DFT results

Calculations on c-indium sesquioxide ((111) biaxial strain, ε$_{∥}$ = +3%, ε$_{⊥}$ = 0) with r2SCAN (remark: without LO-TO splitting) yield a highest Γ-point phonon frequency of 580 cm^-1. When unstrained In2O3 (cubic bixbyite, Ia-3) is measured, the highest zone-centre phonon is 636.2 cm⁻¹ (single crystal, 10 K, Raman spectroscopy).
With PBEsol, we obtain for CaCu$_{2}$Zn$_{3}$ (P6/mmm) (remark: without LO-TO splitting) a highest Γ-point phonon frequency of 251 cm^-1.